According to HSE06+D3, HgTe [P3221] has a computed minimum vertical gap between the valence and conduction bands of 1.10 eV, a computed band gap with SOC of 0.78 eV, a crystal density of 9.32 g/cm³ and an energy relative to competing phases of 12 meV per atom. In the lab, HgTe (F-43m) shows a band gap of 0 eV (a semimetal, at an unstated temperature) and a density of 8.079 g/cm³ (single crystal, 290 K). In the lab, HgTe (zincblende, F-43m) shows a band gap of 0.0 eV (298 K, zero-gap, direct).

At the HSE level, GdLu7Mo11O44(SO4) [P1] shows a computed minimum vertical gap between the valence and conduction bands of 5.35 eV.

At the r2SCANh level, LiBa8Al12AsO24 [P-43m] shows a computed minimum vertical gap between the valence and conduction bands of 1.58 eV, a crystal density of 3.52 g/cm³ and an energy relative to competing phases of 17 meV per atom.

According to HSE, Hg2Mo3I8 [P-1] has a computed minimum vertical gap between the valence and conduction bands of 2.52 eV.